Formula & Symmetry & Case & Functional & Remark & Result & observed \\
\hline
Sc2CuAl3 & P-6m2 & - & SG4 & - & DOS within ~0.2 eV of E_F 0.585 states/eV per atom & - \\
CuV2Te4 & C2/m & - & HSE06 & - & DOS within ~0.2 eV of E_F 0.280 states/eV per atom; spin polarization near the Fermi level 0.81 %; maximum spin magnetic moment on a single atom 2.195 μ_B & - \\
BaPdZn2In & Imm2 & at 2 GPa & r2SCAN+SOC & - & DOS within ~0.2 eV of E_F 0.497 states/eV per atom & - \\
Ti2ZnN & R-3m & - & PBEsol & - & DOS within ~0.2 eV of E_F 0.690 states/eV per atom; average Fermi velocity 2.815 10⁵ m/s; Hill shear modulus 77.21 GPa; Hill-averaged Young's modulus 197.8 GPa; elastic stiffness c11 297.5 GPa; elastic stiffness c12 52.25 GPa & - \\
ZrAgGa2 & P4/mmm & at 3 GPa & r2SCAN & - & DOS within ~0.2 eV of E_F 0.325 states/eV per atom; average Fermi velocity 6.861 10⁵ m/s & - \\
ordered Ba0.5Sr0.5Ag2 & Immm & on the lattice of BaSrCu4 & SG4 & - & DOS within ~0.2 eV of E_F 0.425 states/eV per atom & - \\
Ni2CuSn & I4/mmm & +2% biaxial strain in the (001) plane & LDA & - & DOS within ~0.2 eV of E_F 0.590 states/eV per atom; average Fermi velocity 5.132 10⁵ m/s; strain energy 2.632 meV atom⁻¹; mean in-plane stress σ_∥ (positive = tensile) 1.042 GPa & - \\
SrAu4In & F-43m & - & rSCAN & - & DOS within ~0.2 eV of E_F 0.547 states/eV per atom & - \\
CdAg5 & P4/mmm & - & mBEEF & - & DOS within ~0.2 eV of E_F 0.268 states/eV per atom & - \\
BiTe & Fm-3m & - & LDA & - & DOS within ~0.2 eV of E_F 0.740 states/eV per atom; average Fermi velocity 12.52 10⁵ m/s & - \\
TiNiSi2 & P4/nmm & - & OFR2 & - & DOS within ~0.2 eV of E_F 0.719 states/eV per atom & - \\
1T-TaSe2 & - & - & rVV10 & - & DOS within ~0.2 eV of E_F 0.555 states/eV per atom; average Fermi velocity 4.922 10⁵ m/s & - \\
Ir4Cu3 & R3 & at 10 GPa & r2SCAN & - & DOS within ~0.2 eV of E_F 0.882 states/eV per atom & - \\
rock-salt InP & - & - & SG4 & - & DOS within ~0.2 eV of E_F 0.519 states/eV per atom; average Fermi velocity 7.493 10⁵ m/s & - \\
NiCo & Pm-3m & - & mBEEF & - & DOS within ~0.2 eV of E_F 0.965 states/eV per atom; average Fermi velocity 3.924 10⁵ m/s; spin polarization near the Fermi level -68.28 %; maximum spin magnetic moment on a single atom 1.997 μ_B & NiCo (alloy, Fm-3m): ordered moment = 1.8 μB (for Co, neutron diffuse scattering) \\
Ca2Au4ZnGaIn2 & C222 & on the lattice of Ba2Au4ZnGaIn2 & PBEsol & - & DOS within ~0.2 eV of E_F 0.505 states/eV per atom & - \\
V2FePd5 & I4/mmm & on the lattice of Co2FePd5 & BEEF-vdW & - & DOS within ~0.2 eV of E_F 1.139 states/eV per atom; spin polarization near the Fermi level -24.02 %; maximum spin magnetic moment on a single atom 3.218 μ_B & - \\
BaSrNb2O6 & Fm-3m & at 5 GPa & HSE06 & - & DOS within ~0.2 eV of E_F 0.199 states/eV per atom & - \\
V2CGe & P63/mmc & at 6 GPa & WC & - & DOS within ~0.2 eV of E_F 0.655 states/eV per atom & - \\
Ca2Ag & I4/mmm & - & r2SCAN & - & DOS within ~0.2 eV of E_F 0.830 states/eV per atom; average Fermi velocity 4.644 10⁵ m/s; direction-averaged ω_p 4.893 eV; basal-plane Drude plasma energy ħω_p 4.840 eV; Drude ħω_p (c-axis component) 4.997 eV; direction-averaged resistivity scaling figure of merit (ρ_0λ) 13.46 10⁻¹⁶ Ω m² & - \\
InGa3N3As & P3m1 & - & r2SCAN+D3(BJ) & - & DOS within ~0.2 eV of E_F 0.068 states/eV per atom & - \\
Sc2HfCu & P4/mmm & +0.5% uniaxial strain along [001] & BEEF-vdW & - & DOS within ~0.2 eV of E_F 1.110 states/eV per atom; average Fermi velocity 2.572 10⁵ m/s; strain energy 0.113 meV atom⁻¹; uniaxial stress (tension positive) 0.380 GPa & - \\
RuIr3 & P-6m2 & - & BEEF-vdW & - & DOS within ~0.2 eV of E_F 1.178 states/eV per atom; average Fermi velocity 4.644 10⁵ m/s & - \\
HfTi2IrAu2Al3 & Amm2 & - & r2SCAN+SOC & - & DOS within ~0.2 eV of E_F 0.554 states/eV per atom & - \\
Y2HfAs3 & P-3m1 & on the lattice of Y2HfP3 & PBEsol & - & DOS within ~0.2 eV of E_F 0.263 states/eV per atom; direction-averaged ω_p 4.178 eV; basal-plane Drude plasma energy ħω_p 4.525 eV; Drude ħω_p (c-axis component) 3.378 eV; direction-averaged resistivity scaling figure of merit (ρ_0λ) 21.31 10⁻¹⁶ Ω m²; ab-plane ρ × λ 18.12 10⁻¹⁶ Ω m² & - \\
CaAuGe & P-6m2 & on the lattice of BaAuGe & optB86b-vdW+U & - & DOS within ~0.2 eV of E_F 0.501 states/eV per atom; average Fermi velocity 6.021 10⁵ m/s & - \\
Zr2BC & Amm2 & - & PBEsol & - & DOS within ~0.2 eV of E_F 0.468 states/eV per atom; average Fermi velocity 3.941 10⁵ m/s; Hill shear modulus 132.9 GPa; Hill-averaged Young's modulus 325.7 GPa; ν_H 0.226; v_L (polycrystal) 7.388 km/s & - \\
SrRu2GeAs & I4mm & +2% biaxial strain in the (001) plane & r2SCAN & - & DOS within ~0.2 eV of E_F 0.466 states/eV per atom; strain energy 10.73 meV atom⁻¹; mean in-plane stress σ_∥ (positive = tensile) 4.489 GPa & - \\
Nb4Pt & C2/m & - & HSE06 & - & DOS within ~0.2 eV of E_F 0.623 states/eV per atom & - \\
TaAgCu4 & F-43m & - & HISS & - & DOS within ~0.2 eV of E_F 0.180 states/eV per atom & - \\
LaAu2Ge2 & I4/mmm & - & MS2 & - & DOS within ~0.2 eV of E_F 0.282 states/eV per atom & - \\
AgAuSn8 & C222 & +2% biaxial strain in the (100) plane, other dimensions held & r2SCAN+SOC & doubtful & DOS within ~0.2 eV of E_F 0.436 states/eV per atom; strain energy 7.789 meV atom⁻¹ & - \\